Calculated properties

A15 Ta3Au by SG4 => density of states within about 0.4 eV of the Fermi energy 1.107 states/eV per atom
hexagonal Nb2CN [No. 194], (11-20) slab, 4.7 Å film by HSE06 => vacuum work function 3.8 eV
trigonal Au3Ag7Sn [No. 156], neutral Sn self-interstitial, 33-atom cell, from the pure elements by rev-vdW-DF2 (remark: doubtful: it includes the strain energy of another functional's geometry) => ΔE_f -1.0 eV
cubic WCrMn4 [No. 216], neutral Cr-on-W antisite defect, 24-atom cell by PBEsol => density of states within about 0.4 eV of the Fermi energy 1.378 states/eV per atom
hexagonal C40 TiSi2, (11-20) slab, 8.6 Å film by vdW-DF2 => density of states within about 0.2 eV of the Fermi energy 0.562 states/eV per atom
RbKTeF6 [P3], neutral Cu interstitial, 27-atom cell by MS0 => total spin magnetic moment of the cell 1 μB, largest atomic spin magnetic moment 0.575 μB
rhombohedral Sc7CBr12 [No. 146], Cl atom occupying a Br lattice site (site 3 of 4), 1 in 24 by HSE12s (remark: doubtful: the cells may differ in a second way, such as a distortion that only some of them made, so their differences needn't come from the stated change) => density of states within about 0.4 eV of the Fermi energy 0.278 states/eV per atom
L12 ScGa3 by LDA (remark: doubtful) => density of states within about 0.4 eV of the Fermi energy 0.352 states/eV per atom
orthorhombic Sc3CAs [No. 63], (100) slab, 3.5 Å film by PBEsol => density of states within about 0.2 eV of the Fermi energy 1.230 states/eV per atom
hexagonal TaNiGe [No. 189], neutral Ni-on-Ta antisite defect, 27-atom cell, from the pure elements by LDA (remark: doubtful: it includes the strain energy of another functional's geometry) => ΔE_f 0.6 eV
monoclinic Ag4Cu [No. 12] by PBEsol => cell volume per atom 16 Å^3/atom
hexagonal MnNi6Zn [No. 187] by r2SCAN => lattice parameter a 5.028 angstrom, c 4.072 angstrom
orthorhombic Gd2S3 [No. 62], (001) slab, 22.6 Å film by HSE06 => electron affinity χ 3.4 eV
LaYP2 [P4/mmm], Ba substituting for Y, 1 in 8 by r2SCAN => energy of substitution 2.0 eV
SrPd4Bi2, slab cut parallel to the (001) plane, about 11 Å thick (on the ordered crystal's own axes), with Sn for the outermost Bi by HSE03 => vacuum work function 4.0 eV
Cr3Si-type Nb3Al, Pb atom occupying a Nb lattice site, 1 in 24 by LDA => density of states within about 0.4 eV of the Fermi energy 1.032 states/eV per atom
monoclinic Ir3SeSTe4 [No. 8] by HSE06 (remark: doubtful: it includes the strain energy of another functional's geometry) => Ir3Se2Te4–Ir3S2Te4 mixing energy (C2/m endmembers as reference) 0.875 meV atom⁻¹
monoclinic GdNbO4, Ir atom occupying a Nb lattice site, 1 in 4 by PBEsol (remark: doubtful) => total spin magnetic moment of the cell 30 μB
tetragonal Cr2Fe5 [No. 139], (101) slab, 8.4 Å film by v2-sregTM (remark: doubtful) => vacuum work function 4.0 eV
tetragonal PtF4 [No. 109] by PBEsol (remark: doubtful: two programs disagree under PBEsol) => cell volume per atom 13 Å^3/atom [measured: PtF4 (Fdd2): volume = 12.71 Å³/atom (293 K, diffraction)]
hexagonal NbC [No. 187] by OFR2 => cell volume per atom 12 Å^3/atom [measured: NbC (Fm-3m): volume = 11.16 Å³/atom (diffraction)]
tetragonal U2PtC2 [No. 139], (110) slab, 7.4 Å film by CHGNet 0.3.0 (machine-learned potential) => surface energy γ 1.0 J m⁻²
PtPd8Sn2, (001) film, about 12 Å thick (on the ordered crystal's own axes), with Cu for the outermost Pd by PBEsol => mean distance to the closest neighbouring atom 2.601 angstrom, vertical distance between the top and bottom atoms 10.07 angstrom, nearest-neighbor distance between a substituted site and the rest of the film 2.527 angstrom
tetragonal BaMg2As2 [No. 139], (100) slab, 4.3 Å film by PBEsol => electron affinity χ 2.6 eV
tetragonal Sc4RuPd3 [No. 123], Fe atom occupying a Ru lattice site, 1 in 4 by HSE06 => density of states within about 0.4 eV of the Fermi energy 0.407 states/eV per atom
chalcopyrite AgInS2, Cd atom occupying an In lattice site, 1 in 8 by r2SCAN => lattice parameter a 5.855 angstrom, c 11.46 angstrom, average distance from the impurity site to the 4 nearest atoms 2.529 angstrom, change in average atomic volume -0.302 %
trigonal Ti5NbC3N3 [No. 156], neutral Ti-on-Nb antisite defect, 48-atom cell by r²SCAN+D3(BJ) => density of states within about 0.4 eV of the Fermi energy 0.325 states/eV per atom
monoclinic Ca2Zr3O8 [No. 12], (100) slab, 15.7 Å film by PBEsol => ionization potential (IP) 4.4 eV
In2GeSTe2 [I4mm], (110) surface, 8.9 Å film by HSE06 (remark: doubtful: the cell's symmetry or starting geometry may have kept it from a lower structure) => vacuum work function 4.3 eV
ScSbTe [I4/mmm], Br substituting for Te, 1 in 10 by MS1 => theoretical highest occupied to lowest unoccupied eigenvalue gap 0.000 eV
rhombohedral RhPd3Te6 [No. 146], Cl atom occupying a Te lattice site (site 2 of 2), 1 in 18 by r2SCAN => density of states within about 0.4 eV of the Fermi energy 0.524 states/eV per atom
delta-HfN, Ni atom occupying a Hf lattice site, 1 in 16 by PBEsol+DMFT => largest paramagnetic-state d-shell local moment at long times 0.000 μB, maximum equal-time d-shell moment 0.643 μB